Relaxed structures from a DFT study of Pd on In's site in InN (P63mc)

They can include metastable forms and reference structures, such as a clean host or a free molecule. Learned potentials proposed many of the starting structures, and made any amorphous part.

A periodic cell (In35N36Pd, charge -1, net moment 2 μB), relaxed in HSE06 with forces of up to 0.25 eV/Å left:
72
Lattice="10.6423 0 0 5.3212 9.2165 0 0 0 11.4437" pbc="T T T"
N 3.546 2.047 2.152
N 7.09 2.051 2.16
N 10.632 2.077 2.159
N 5.315 5.117 2.162
N 8.854 5.133 2.171
N 12.417 5.13 2.164
N 7.09 8.189 2.159
N 10.644 8.195 2.156
N 14.191 8.197 2.158
In 1.749 1.037 2.81
In 5.319 1.026 2.84
In 8.883 1.041 2.82
In 3.538 4.092 2.844
In 10.634 4.101 2.83
In 5.317 7.169 2.843
In 8.866 7.177 2.846
In 12.419 7.175 2.845
In 7.092 4.095 2.85
N 1.781 1.027 4.997
N 5.33 1.029 5.014
N 8.875 1.029 5.007
N 3.55 4.101 5.018
N 7.1 4.1 5.024
N 10.648 4.11 5.013
N 5.324 7.168 5.015
N 8.878 7.174 5.018
N 12.424 7.174 5.019
In 3.551 2.049 5.702
In 7.107 2.05 5.711
In 10.651 2.058 5.693
In 5.324 5.123 5.712
In 8.878 5.125 5.714
In 12.417 5.126 5.715
In 7.1 8.199 5.697
In 10.651 8.198 5.712
In 14.198 8.204 5.708
N 3.556 2.043 7.868
N 7.106 2.043 7.881
N 10.657 2.048 7.857
N 5.318 5.112 7.881
N 8.872 5.114 7.881
N 12.412 5.117 7.885
N 7.096 8.174 7.859
N 10.646 8.19 7.881
N 14.194 8.193 7.877
In 1.777 1.008 8.576
In 5.327 1.023 8.58
In 8.895 1.03 8.592
In 3.541 4.087 8.576
In 7.098 4.092 8.576
In 10.64 4.08 8.614
In 5.323 7.163 8.572
In 8.869 7.164 8.582
In 12.421 7.166 8.582
N 1.835 0.948 10.707
N 5.351 1.033 10.748
N 8.901 1.032 10.746
N 3.543 4.088 10.745
N 7.092 4.1 10.744
N 5.326 7.151 10.739
N 8.884 7.163 10.743
N 12.437 7.175 10.749
N 10.623 4.136 10.768
In 3.538 2.026 11.417
In 7.143 2.052 11.43
Pd 10.706 2.057 11.423
In 5.316 5.11 11.433
In 8.87 5.117 11.442
In 12.404 5.114 11.434
In 7.102 8.18 11.426
In 10.652 8.194 11.423
In 14.218 8.218 11.428

A periodic cell (In35N36Pd, charge -3), relaxed in HSE06:
72
Lattice="10.6423 0 0 5.3212 9.2165 0 0 0 11.4437" pbc="T T T"
Pd 10.688 2.663 0.427
N 7.111 8.159 2.148
N 10.655 8.188 2.144
N 14.198 8.159 2.144
N 3.571 2.037 2.159
N 7.093 2.035 2.156
N 5.333 5.106 2.151
N 8.861 5.135 2.177
N 12.448 5.138 2.174
N 10.654 1.938 2.403
In 1.808 0.984 2.832
In 5.331 1.014 2.833
In 8.856 0.983 2.825
In 3.554 4.082 2.825
In 7.109 4.079 2.826
In 10.656 4.051 2.772
In 5.332 7.159 2.829
In 8.882 7.163 2.831
In 12.425 7.164 2.832
N 1.825 0.993 5.02
N 5.337 1.011 5.012
N 8.851 0.995 5.016
N 3.572 4.084 5
N 7.102 4.081 5.001
N 10.659 4.095 4.98
N 5.334 7.158 5.006
N 8.889 7.17 5.007
N 12.424 7.173 5.011
In 10.659 2.02 5.623
In 3.568 2.038 5.715
In 7.108 2.035 5.717
In 5.337 5.112 5.704
In 8.884 5.114 5.665
In 12.434 5.116 5.666
In 7.113 8.18 5.719
In 10.657 8.188 5.722
In 14.201 8.183 5.721
N 10.652 2.014 7.786
N 8.858 5.118 7.818
N 12.446 5.119 7.821
N 3.561 2.04 7.868
N 7.101 2.036 7.872
N 5.332 5.11 7.87
N 7.102 8.172 7.872
N 10.65 8.181 7.891
N 14.199 8.177 7.877
In 10.651 4.063 8.472
In 1.756 1.026 8.616
In 5.327 1.02 8.605
In 8.906 1.03 8.621
In 3.551 4.083 8.566
In 7.11 4.082 8.565
In 8.869 7.145 8.596
In 12.43 7.147 8.595
In 5.329 7.16 8.578
N 10.655 4.257 10.539
N 1.844 0.983 10.711
N 8.853 1.008 10.727
N 3.576 4.091 10.73
N 7.092 4.087 10.73
N 5.335 7.156 10.742
N 5.333 1.027 10.763
N 8.878 7.125 10.756
N 12.442 7.139 10.758
In 3.507 2.032 11.417
In 7.157 2.027 11.414
In 5.336 5.115 11.419
In 8.907 5.052 11.426
In 12.407 5.06 11.423
In 7.105 8.228 11.409
In 10.654 8.178 11.402
In 14.217 8.239 11.408

A periodic cell (In35N36Pd, charge -3), relaxed in HSE06 with forces of up to 0.18 eV/Å left:
72
Lattice="10.6423 0 0 5.3212 9.2165 0 0 0 11.4437" pbc="T T T"
Pd 10.638 2.54 0.355
N 5.331 5.104 2.15
N 8.882 5.102 2.15
N 12.421 5.096 2.143
N 14.193 8.15 2.146
N 7.113 8.151 2.147
N 10.654 8.176 2.141
N 3.568 2.03 2.154
N 7.095 2.031 2.156
N 10.652 1.932 2.391
In 1.811 0.973 2.841
In 5.331 1.005 2.837
In 8.85 0.973 2.843
In 10.649 4.034 2.824
In 3.554 4.073 2.826
In 7.107 4.074 2.828
In 8.884 7.144 2.825
In 12.421 7.14 2.823
In 5.332 7.155 2.836
N 1.82 0.994 5.026
N 5.337 1.008 5.012
N 8.853 0.995 5.027
N 3.568 4.082 4.997
N 7.103 4.081 4.999
N 10.657 4.091 5.01
N 5.335 7.158 5.011
N 8.887 7.161 4.999
N 12.427 7.161 4.998
In 10.659 2.015 5.642
In 3.568 2.036 5.717
In 7.107 2.035 5.719
In 5.337 5.111 5.702
In 8.88 5.112 5.681
In 12.436 5.112 5.681
In 7.115 8.179 5.72
In 10.658 8.18 5.712
In 14.2 8.179 5.721
N 10.657 2.03 7.808
N 8.86 5.123 7.835
N 12.451 5.125 7.836
N 3.564 2.043 7.873
N 7.107 2.04 7.877
N 5.334 5.116 7.869
N 7.105 8.186 7.877
N 10.655 8.183 7.882
N 14.204 8.19 7.88
In 10.655 4.076 8.485
In 1.762 1.034 8.62
In 5.333 1.021 8.594
In 8.91 1.038 8.621
In 3.558 4.086 8.563
In 7.108 4.086 8.562
In 5.333 7.166 8.573
In 8.873 7.155 8.587
In 12.435 7.158 8.586
N 10.657 4.247 10.566
N 1.836 1.011 10.723
N 8.851 1.024 10.731
N 3.575 4.097 10.73
N 7.096 4.097 10.729
N 5.335 7.167 10.739
N 8.871 7.16 10.748
N 12.448 7.167 10.75
N 5.34 1.035 10.755
In 3.525 2.034 11.413
In 7.151 2.038 11.417
In 5.337 5.127 11.419
In 8.898 5.089 11.401
In 12.417 5.095 11.395
In 7.099 8.246 11.408
In 10.656 8.191 11.401
In 14.223 8.251 11.41

A periodic cell (In35N36Pd, charge -2, net moment 1 μB), relaxed in HSE06 with forces of up to 0.18 eV/Å left:
72
Lattice="10.6423 0 0 5.3212 9.2165 0 0 0 11.4437" pbc="T T T"
Pd 10.681 2.107 0.013
N 8.885 5.099 2.146
N 12.423 5.101 2.143
N 3.565 2.032 2.159
N 7.108 2.033 2.156
N 10.666 1.981 2.243
N 5.331 5.105 2.158
N 7.112 8.161 2.163
N 10.656 8.181 2.151
N 14.199 8.167 2.157
In 1.791 0.994 2.847
In 5.337 1.012 2.843
In 8.887 1.001 2.839
In 10.655 4.041 2.814
In 3.552 4.079 2.837
In 7.11 4.08 2.836
In 8.887 7.144 2.835
In 12.425 7.147 2.832
In 5.332 7.155 2.849
N 1.806 1.006 5.027
N 5.337 1.017 5.018
N 8.871 1.009 5.022
N 3.562 4.087 5.01
N 7.105 4.087 5.008
N 10.657 4.093 5.001
N 5.334 7.161 5.021
N 8.885 7.163 5.008
N 12.43 7.164 5.007
In 3.563 2.04 5.717
In 7.112 2.04 5.714
In 10.66 2.036 5.674
In 5.334 5.113 5.705
In 8.883 5.114 5.69
In 12.429 5.115 5.693
In 7.113 8.185 5.718
In 10.658 8.185 5.708
In 14.201 8.188 5.717
N 10.656 2.054 7.837
N 8.861 5.128 7.85
N 3.557 2.044 7.885
N 7.107 2.046 7.881
N 5.329 5.118 7.875
N 12.438 5.127 7.855
N 7.102 8.195 7.883
N 10.653 8.19 7.879
N 14.202 8.197 7.883
In 10.647 4.103 8.545
In 1.76 1.035 8.6
In 5.332 1.023 8.58
In 8.903 1.041 8.592
In 3.553 4.093 8.569
In 7.104 4.095 8.567
In 5.33 7.167 8.574
In 8.874 7.165 8.58
In 12.43 7.166 8.579
N 1.801 1.006 10.747
N 5.34 1.034 10.748
N 8.89 1.033 10.739
N 3.558 4.097 10.738
N 7.1 4.102 10.736
N 10.642 4.21 10.652
N 5.334 7.162 10.741
N 8.873 7.185 10.742
N 12.447 7.187 10.745
In 3.541 2.042 11.428
In 7.139 2.05 11.424
In 5.329 5.119 11.429
In 8.891 5.121 11.408
In 12.406 5.117 11.405
In 7.096 8.211 11.435
In 10.657 8.193 11.418
In 14.226 8.229 11.428

A periodic cell (In35N36Pd, charge +1), relaxed in HSE06:
72
Lattice="10.6423 0 0 5.3212 9.2165 0 0 0 11.4437" pbc="T T T"
In 8.826 5.147 0.025
In 12.436 5.131 0.018
N 10.621 2.176 1.975
N 3.534 2.054 2.129
N 7.094 2.062 2.135
N 7.074 8.205 2.137
N 14.202 8.214 2.141
N 5.307 5.111 2.152
N 8.828 5.167 2.176
N 12.427 5.159 2.168
N 10.64 8.206 2.154
In 1.752 1.042 2.774
In 5.315 1.037 2.833
In 8.868 1.049 2.794
In 10.624 4.184 2.821
In 5.316 7.159 2.842
In 3.534 4.097 2.857
In 7.082 4.104 2.862
In 8.856 7.208 2.859
In 12.421 7.204 2.857
N 1.756 1.037 4.95
N 5.326 1.037 5.006
N 8.889 1.04 4.966
N 3.537 4.097 5.025
N 7.101 4.098 5.03
N 10.642 4.115 4.986
N 5.321 7.161 5.005
N 8.872 7.18 5.023
N 12.423 7.179 5.025
In 3.539 2.044 5.687
In 7.108 2.048 5.699
In 10.649 2.074 5.682
In 5.318 5.116 5.704
In 8.873 5.13 5.714
In 12.41 5.129 5.715
In 7.087 8.201 5.676
In 10.646 8.206 5.705
In 14.203 8.205 5.687
N 10.656 2.049 7.849
N 7.089 8.163 7.847
N 3.534 2.018 7.872
N 7.121 2.021 7.888
N 5.312 5.085 7.873
N 8.883 5.098 7.898
N 12.39 5.102 7.903
N 10.644 8.185 7.874
N 14.197 8.182 7.867
In 1.759 0.985 8.535
In 8.912 1.009 8.537
In 5.322 7.135 8.547
In 5.325 1.013 8.553
In 3.533 4.072 8.556
In 7.095 4.081 8.559
In 10.634 4.063 8.616
In 8.871 7.16 8.553
In 12.415 7.163 8.556
N 1.673 0.952 10.728
N 5.343 1.032 10.736
N 3.519 4.068 10.729
N 7.104 4.083 10.73
N 5.326 7.104 10.717
N 8.884 7.169 10.725
N 12.433 7.178 10.735
N 9.05 1.033 10.758
N 10.599 4.054 10.879
In 3.516 2.028 11.412
In 7.149 2.056 11.423
Pd 10.687 2.08 11.386
In 5.31 5.069 11.429
In 7.078 8.129 11.418
In 10.649 8.193 11.431
In 14.243 8.155 11.428

A periodic cell (In35N36Pd, charge +3), relaxed in DD-RSH-CAM with forces of up to 0.33 eV/Å left:
72
Lattice="10.6423 0 0 5.3212 9.2165 0 0 0 11.4437" pbc="T T T"
In 3.545 2.123 0.041
In 10.617 8.197 0.013
In 6.821 2.218 0.128
In 7.087 7.944 0.067
In 14.185 7.891 0.133
Pd 10.574 2.51 0.395
N 5.285 5.115 2.14
N 7.045 2.048 2.202
N 3.496 2.05 2.165
N 8.827 5.138 2.157
N 12.391 5.152 2.151
N 7.062 8.195 2.172
N 10.607 8.199 2.16
N 14.162 8.198 2.204
N 10.584 2.061 2.426
In 1.739 1.02 2.889
In 5.253 1.001 2.88
In 8.816 1.024 2.914
In 3.499 4.118 2.861
In 7.069 4.136 2.878
In 10.615 4.171 2.9
In 5.306 7.147 2.884
In 8.851 7.171 2.871
In 12.352 7.17 2.883
N 5.282 1.02 5.024
N 3.515 4.111 5.019
N 7.062 4.118 5.026
N 10.617 4.161 5.043
N 5.298 7.149 5.023
N 8.856 7.17 5.021
N 12.373 7.174 5.029
N 1.775 1.007 5.067
N 8.815 1.019 5.127
In 10.639 2.102 5.564
In 3.539 2.076 5.687
In 7.012 2.084 5.669
In 5.284 5.112 5.724
In 8.835 5.137 5.722
In 12.395 5.138 5.73
In 14.159 8.138 5.663
In 7.077 8.154 5.675
In 10.61 8.196 5.729
N 10.637 2.081 7.786
N 3.535 2.056 7.881
N 7.042 2.059 7.885
N 5.28 5.105 7.893
N 8.823 5.115 7.878
N 12.386 5.131 7.89
N 7.063 8.143 7.857
N 10.611 8.196 7.899
N 14.165 8.164 7.873
In 8.857 1.031 8.055
In 1.751 0.993 8.218
In 10.604 4.106 8.538
In 5.291 7.15 8.539
In 5.289 1.014 8.566
In 3.497 4.104 8.559
In 7.064 4.106 8.55
In 8.849 7.152 8.557
In 12.378 7.17 8.563
N 1.75 0.936 10.675
N 5.276 1.035 10.749
N 3.489 4.103 10.732
N 7.07 4.108 10.726
N 10.596 4.217 10.664
N 5.297 7.134 10.72
N 8.866 7.171 10.725
N 12.403 7.217 10.737
N 11.224 1.157 10.851
In 5.269 5.087 11.426
In 8.852 5.122 11.44
In 12.348 5.115 11.435

A periodic cell (In35N36Pd, charge +2, net moment 1 μB), relaxed in DD-RSH-CAM with forces of up to 0.27 eV/Å left:
72
Lattice="10.6423 0 0 5.3212 9.2165 0 0 0 11.4437" pbc="T T T"
In 8.818 5.136 0.007
In 12.451 5.12 0.004
N 10.639 2.083 1.946
N 3.549 2.053 2.14
N 7.089 2.061 2.145
N 12.423 5.132 2.149
N 7.087 8.182 2.144
N 14.196 8.194 2.145
N 5.311 5.116 2.152
N 8.844 5.137 2.154
N 10.643 8.195 2.157
In 1.801 1.004 2.794
In 5.32 1.023 2.85
In 8.834 1.015 2.811
In 10.63 4.154 2.805
In 3.544 4.097 2.86
In 7.081 4.104 2.864
In 5.318 7.158 2.856
In 8.869 7.181 2.859
In 12.414 7.179 2.856
N 1.764 1.032 4.958
N 5.326 1.032 5.017
N 8.884 1.035 4.972
N 3.543 4.097 5.024
N 7.1 4.099 5.028
N 10.643 4.096 4.967
N 5.324 7.17 5.019
N 8.873 7.174 5.024
N 12.424 7.174 5.023
In 3.545 2.048 5.691
In 7.103 2.052 5.7
In 10.649 2.059 5.673
In 5.32 5.12 5.702
In 8.873 5.123 5.701
In 12.414 5.122 5.7
In 7.094 8.197 5.689
In 10.648 8.2 5.704
In 14.198 8.199 5.696
N 10.649 2.046 7.841
N 3.533 2.029 7.879
N 7.11 2.033 7.892
N 5.313 5.106 7.871
N 8.877 5.107 7.889
N 12.395 5.107 7.891
N 7.092 8.188 7.872
N 10.643 8.187 7.875
N 14.192 8.198 7.885
In 1.757 1.014 8.53
In 5.321 1.014 8.547
In 8.899 1.03 8.525
In 3.541 4.085 8.547
In 5.321 7.151 8.548
In 8.872 7.165 8.55
In 12.411 7.166 8.548
In 7.087 4.093 8.55
In 10.635 4.068 8.55
N 5.336 1.026 10.732
N 3.537 4.086 10.72
N 7.09 4.1 10.722
N 5.324 7.146 10.721
N 8.881 7.17 10.727
N 12.428 7.175 10.734
N 1.674 1.027 10.771
N 9.018 1.102 10.79
N 10.608 3.985 10.819
In 3.558 2.069 11.435
In 7.094 2.092 11.442
Pd 10.657 2.059 11.403
In 5.312 5.106 11.431
In 7.082 8.136 11.438
In 10.646 8.193 11.44
In 14.23 8.162 11.441

A periodic cell (In35N36Pd, net moment 3 μB), relaxed in DD-RSH-CAM:
72
Lattice="10.6423 0 0 5.3212 9.2165 0 0 0 11.4437" pbc="T T T"
N 10.644 2.044 2.123
N 3.555 2.049 2.159
N 7.091 2.05 2.161
N 5.324 5.119 2.161
N 8.868 5.121 2.157
N 12.424 5.119 2.158
N 7.099 8.185 2.157
N 10.646 8.19 2.161
N 14.192 8.184 2.16
In 1.775 1.023 2.82
In 8.871 1.022 2.823
In 10.645 4.091 2.821
In 8.871 7.166 2.85
In 5.322 1.022 2.851
In 3.551 4.095 2.853
In 7.098 4.096 2.853
In 5.325 7.167 2.852
In 12.418 7.164 2.851
N 1.782 1.028 4.998
N 5.33 1.027 5.023
N 8.877 1.026 5.001
N 3.557 4.1 5.023
N 7.105 4.099 5.024
N 10.651 4.098 5
N 5.331 7.173 5.023
N 8.878 7.172 5.022
N 12.425 7.171 5.023
In 3.552 2.05 5.706
In 7.107 2.05 5.708
In 10.651 2.051 5.691
In 5.33 5.125 5.71
In 8.883 5.122 5.707
In 12.421 5.121 5.707
In 7.105 8.201 5.707
In 10.651 8.196 5.714
In 14.198 8.2 5.707
N 3.545 2.044 7.88
N 7.099 2.044 7.883
N 10.643 2.044 7.856
N 5.324 5.119 7.88
N 8.876 5.115 7.882
N 12.414 5.115 7.881
N 7.098 8.195 7.881
N 10.645 8.19 7.885
N 14.191 8.193 7.881
In 1.763 1.03 8.575
In 5.321 1.024 8.571
In 8.881 1.028 8.573
In 3.549 4.094 8.567
In 7.098 4.095 8.569
In 10.644 4.077 8.575
In 5.324 7.168 8.568
In 8.87 7.165 8.573
In 12.418 7.164 8.572
N 5.328 1.033 10.746
N 8.885 1.033 10.748
N 3.562 4.103 10.738
N 7.101 4.102 10.739
N 10.654 4.076 10.748
N 5.33 7.17 10.739
N 8.876 7.171 10.744
N 12.427 7.168 10.746
N 1.763 1.043 10.75
Pd 10.647 2.047 11.423
In 3.545 2.063 11.436
In 7.11 2.063 11.438
In 5.331 5.126 11.433
In 8.877 5.114 11.433
In 12.427 5.109 11.435
In 7.095 8.201 11.434
In 10.65 8.196 11.433
In 14.209 8.197 11.437

A periodic cell (In35N36Pd, charge -1, net moment 2 μB), relaxed in DD-RSH-CAM with forces of up to 0.26 eV/Å left:
72
Lattice="10.6423 0 0 5.3212 9.2165 0 0 0 11.4437" pbc="T T T"
N 3.546 2.046 2.153
N 7.09 2.051 2.161
N 10.631 2.074 2.159
N 5.314 5.117 2.163
N 8.854 5.132 2.171
N 12.416 5.129 2.164
N 7.09 8.189 2.16
N 10.643 8.194 2.156
N 14.19 8.197 2.159
In 1.748 1.036 2.813
In 5.319 1.026 2.839
In 8.884 1.041 2.822
In 3.537 4.092 2.844
In 7.092 4.095 2.85
In 10.634 4.097 2.829
In 5.316 7.169 2.843
In 8.866 7.176 2.846
In 12.419 7.174 2.844
N 1.782 1.027 4.999
N 5.33 1.029 5.015
N 8.875 1.029 5.009
N 3.55 4.101 5.018
N 7.099 4.101 5.024
N 10.648 4.11 5.013
N 5.324 7.168 5.016
N 8.878 7.174 5.018
N 12.424 7.174 5.019
In 3.551 2.05 5.702
In 7.107 2.05 5.711
In 10.651 2.058 5.694
In 5.324 5.123 5.712
In 8.878 5.125 5.713
In 12.417 5.126 5.714
In 7.1 8.199 5.697
In 10.651 8.198 5.711
In 14.197 8.204 5.708
N 3.556 2.043 7.869
N 7.106 2.043 7.881
N 10.657 2.048 7.86
N 5.318 5.112 7.881
N 8.87 5.114 7.88
N 12.412 5.117 7.884
N 7.095 8.173 7.86
N 10.646 8.19 7.881
N 14.194 8.194 7.878
In 1.779 1.007 8.575
In 5.328 1.023 8.579
In 8.893 1.03 8.595
In 3.541 4.087 8.575
In 7.097 4.092 8.576
In 10.639 4.083 8.611
In 5.322 7.163 8.572
In 8.87 7.163 8.581
In 12.421 7.167 8.581
N 1.842 0.945 10.707
N 5.353 1.032 10.747
N 8.9 1.036 10.748
N 3.543 4.088 10.746
N 7.091 4.101 10.744
N 5.325 7.153 10.741
N 8.886 7.162 10.743
N 12.438 7.176 10.748
N 10.621 4.139 10.765
In 3.543 2.026 11.417
In 7.142 2.052 11.43
Pd 10.708 2.059 11.42
In 5.315 5.111 11.432
In 8.869 5.118 11.441
In 12.403 5.116 11.432
In 7.104 8.177 11.427
In 10.653 8.194 11.422
In 14.216 8.221 11.427

A periodic cell (In35N36Pd, charge -3), relaxed in DD-RSH-CAM with forces of up to 0.18 eV/Å left:
72
Lattice="10.6423 0 0 5.3212 9.2165 0 0 0 11.4437" pbc="T T T"
Pd 10.645 2.499 0.322
N 8.883 5.088 2.147
N 12.418 5.086 2.142
N 7.116 8.14 2.147
N 14.188 8.14 2.148
N 10.653 8.172 2.145
N 3.565 2.025 2.156
N 7.092 2.026 2.159
N 5.33 5.101 2.152
N 10.643 1.893 2.298
In 1.811 0.963 2.838
In 5.328 1.001 2.841
In 8.839 0.96 2.847
In 10.649 4.009 2.8
In 3.555 4.069 2.826
In 7.102 4.069 2.829
In 8.886 7.132 2.822
In 12.416 7.129 2.823
In 5.33 7.151 2.838
N 1.813 0.995 5.015
N 5.337 1.009 5.017
N 8.858 0.995 5.023
N 3.569 4.08 4.999
N 7.102 4.077 5.002
N 10.658 4.071 4.986
N 5.333 7.161 5.014
N 8.886 7.158 4.997
N 12.427 7.159 5
In 3.563 2.033 5.716
In 7.11 2.032 5.722
In 10.659 2.008 5.663
In 5.336 5.113 5.702
In 8.882 5.106 5.668
In 12.434 5.107 5.671
In 7.116 8.18 5.722
In 10.657 8.178 5.708
In 14.199 8.18 5.728
N 10.66 2.038 7.819
N 8.863 5.129 7.825
N 12.449 5.131 7.83
N 3.562 2.047 7.876
N 7.114 2.045 7.885
N 5.335 5.125 7.87
N 7.105 8.202 7.883
N 10.656 8.188 7.877
N 14.204 8.209 7.894
In 10.655 4.089 8.479
In 1.763 1.046 8.635
In 5.334 1.024 8.584
In 8.915 1.054 8.64
In 3.559 4.093 8.562
In 7.109 4.095 8.563
In 5.334 7.174 8.576
In 8.873 7.163 8.577
In 12.436 7.166 8.579
N 10.652 4.195 10.573
N 5.341 1.025 10.746
N 3.575 4.103 10.73
N 7.092 4.102 10.731
N 5.337 7.181 10.742
N 8.875 7.16 10.742
N 12.449 7.171 10.747
N 1.792 1.06 10.765
N 8.915 1.087 10.787
In 3.541 2.042 11.418
In 7.135 2.045 11.423
In 5.335 5.137 11.421
In 8.893 5.09 11.4
In 12.418 5.094 11.394
In 10.656 8.186 11.409
In 7.104 8.252 11.413
In 14.227 8.261 11.418

A periodic cell (In35N36Pd, charge -3), relaxed in DD-RSH-CAM with forces of up to 0.21 eV/Å left:
72
Lattice="10.6423 0 0 5.3212 9.2165 0 0 0 11.4437" pbc="T T T"
Pd 10.585 2.501 0.32
N 12.418 5.094 2.143
N 10.653 8.176 2.143
N 3.566 2.025 2.154
N 7.095 2.028 2.159
N 5.328 5.102 2.151
N 8.877 5.103 2.157
N 7.112 8.15 2.151
N 14.191 8.151 2.151
N 10.647 1.94 2.409
In 1.8 0.978 2.843
In 5.33 1.006 2.834
In 10.643 4.029 2.818
In 3.55 4.071 2.818
In 7.105 4.073 2.824
In 8.883 7.143 2.824
In 12.419 7.138 2.821
In 5.33 7.154 2.834
In 8.854 0.977 2.854
N 1.82 0.994 5.03
N 5.337 1.01 5.012
N 8.853 0.995 5.038
N 3.568 4.082 4.994
N 7.102 4.08 4.999
N 10.658 4.094 5.012
N 5.335 7.159 5.011
N 8.888 7.162 5
N 12.427 7.162 4.999
In 10.66 2.019 5.65
In 3.567 2.036 5.713
In 7.107 2.036 5.719
In 5.335 5.111 5.697
In 8.879 5.113 5.679
In 12.437 5.113 5.679
In 7.116 8.178 5.718
In 10.658 8.182 5.71
In 14.199 8.178 5.722
N 10.661 2.034 7.811
N 8.858 5.125 7.832
N 12.455 5.13 7.834
N 3.567 2.046 7.87
N 7.108 2.044 7.878
N 5.334 5.115 7.866
N 7.106 8.181 7.874
N 10.655 8.185 7.881
N 14.205 8.19 7.882
In 10.657 4.085 8.492
In 1.768 1.03 8.617
In 5.333 1.023 8.591
In 8.911 1.04 8.621
In 3.559 4.088 8.565
In 7.109 4.09 8.565
In 5.334 7.164 8.573
In 8.874 7.155 8.588
In 12.435 7.161 8.586
N 10.661 4.282 10.563
N 1.85 0.99 10.715
N 8.858 1.021 10.731
N 3.575 4.097 10.732
N 7.099 4.099 10.732
N 5.338 7.163 10.739
N 8.878 7.156 10.748
N 12.452 7.176 10.749
N 5.347 1.036 10.752
In 3.524 2.029 11.41
In 7.156 2.039 11.419
In 5.337 5.123 11.42
In 8.908 5.086 11.408
In 12.415 5.104 11.393
In 7.106 8.236 11.41
In 10.657 8.192 11.403
In 14.227 8.25 11.413

A periodic cell (In35N36Pd, charge -2, net moment 1 μB), relaxed in DD-RSH-CAM with forces of up to 0.18 eV/Å left:
72
Lattice="10.6423 0 0 5.3212 9.2165 0 0 0 11.4437" pbc="T T T"
Pd 10.677 2.095 0.008
N 8.884 5.1 2.147
N 12.423 5.101 2.144
N 3.564 2.031 2.159
N 7.108 2.033 2.157
N 10.663 1.984 2.232
N 5.332 5.105 2.158
N 7.111 8.162 2.163
N 10.655 8.181 2.152
N 14.199 8.166 2.159
In 1.789 0.995 2.845
In 5.336 1.012 2.843
In 8.886 1 2.839
In 10.654 4.045 2.82
In 3.553 4.079 2.836
In 7.11 4.08 2.836
In 8.886 7.146 2.835
In 12.425 7.147 2.833
In 5.332 7.154 2.848
N 1.803 1.008 5.025
N 5.337 1.018 5.019
N 8.873 1.01 5.021
N 3.563 4.087 5.01
N 7.106 4.087 5.009
N 10.657 4.092 5.004
N 5.335 7.162 5.021
N 8.885 7.164 5.009
N 12.43 7.164 5.008
In 3.562 2.04 5.715
In 7.112 2.04 5.713
In 10.659 2.036 5.678
In 5.335 5.113 5.704
In 8.883 5.114 5.691
In 12.43 5.115 5.693
In 7.113 8.186 5.716
In 10.658 8.185 5.707
In 14.202 8.188 5.715
N 10.655 2.055 7.844
N 3.556 2.043 7.884
N 7.108 2.045 7.882
N 5.329 5.116 7.875
N 8.862 5.128 7.852
N 12.439 5.127 7.856
N 7.102 8.194 7.883
N 10.653 8.189 7.879
N 14.203 8.196 7.883
In 10.648 4.106 8.545
In 1.763 1.033 8.598
In 5.332 1.023 8.578
In 8.901 1.037 8.593
In 3.553 4.093 8.568
In 7.105 4.094 8.567
In 5.331 7.165 8.572
In 8.874 7.166 8.578
In 12.43 7.167 8.578
N 1.799 1.007 10.748
N 5.34 1.035 10.747
N 8.887 1.025 10.743
N 3.559 4.098 10.739
N 7.104 4.101 10.737
N 10.645 4.215 10.656
N 5.335 7.16 10.74
N 8.872 7.189 10.742
N 12.447 7.189 10.744
In 3.542 2.043 11.427
In 7.137 2.048 11.424
In 5.331 5.118 11.428
In 8.891 5.128 11.408
In 12.411 5.124 11.405
In 7.095 8.211 11.433
In 10.658 8.194 11.418
In 14.224 8.222 11.429

A periodic cell (In35N36Pd, charge +1), relaxed in DD-RSH-CAM with forces of up to 0.15 eV/Å left:
72
Lattice="10.6423 0 0 5.3212 9.2165 0 0 0 11.4437" pbc="T T T"
In 8.823 5.147 0.024
In 12.433 5.13 0.016
N 10.619 2.167 1.97
N 3.535 2.054 2.129
N 7.092 2.062 2.137
N 7.074 8.202 2.139
N 14.202 8.213 2.143
N 5.306 5.111 2.153
N 8.827 5.165 2.175
N 12.426 5.157 2.167
N 10.64 8.204 2.154
In 1.754 1.04 2.772
In 5.315 1.036 2.833
In 8.865 1.048 2.794
In 10.623 4.179 2.813
In 5.315 7.159 2.843
In 3.533 4.097 2.856
In 7.08 4.104 2.862
In 8.857 7.206 2.858
In 12.421 7.202 2.857
N 1.756 1.037 4.949
N 5.326 1.036 5.007
N 8.889 1.04 4.968
N 3.537 4.097 5.024
N 7.1 4.098 5.031
N 10.642 4.113 4.981
N 5.321 7.162 5.007
N 8.872 7.179 5.023
N 12.424 7.179 5.026
In 3.539 2.044 5.687
In 7.108 2.048 5.699
In 10.65 2.074 5.682
In 5.317 5.116 5.704
In 8.873 5.129 5.711
In 12.409 5.128 5.713
In 7.088 8.201 5.676
In 10.647 8.206 5.705
In 14.203 8.205 5.689
N 10.658 2.05 7.849
N 7.089 8.163 7.848
N 3.535 2.017 7.872
N 7.121 2.021 7.889
N 5.311 5.086 7.873
N 8.881 5.099 7.896
N 12.39 5.103 7.902
N 10.645 8.185 7.875
N 14.197 8.185 7.871
In 1.76 0.985 8.537
In 8.914 1.013 8.54
In 5.322 7.136 8.548
In 5.325 1.013 8.553
In 3.532 4.072 8.556
In 7.094 4.082 8.559
In 10.633 4.064 8.614
In 8.871 7.159 8.553
In 12.416 7.163 8.556
N 1.677 0.947 10.73
N 5.346 1.031 10.735
N 3.518 4.068 10.729
N 7.101 4.086 10.729
N 5.326 7.106 10.718
N 8.886 7.169 10.725
N 12.436 7.18 10.736
N 9.052 1.044 10.766
N 10.592 4.054 10.877
In 3.518 2.028 11.412
In 7.146 2.061 11.426
Pd 10.693 2.082 11.385
In 5.307 5.071 11.429
In 7.08 8.127 11.419
In 10.649 8.192 11.431
In 14.246 8.16 11.43
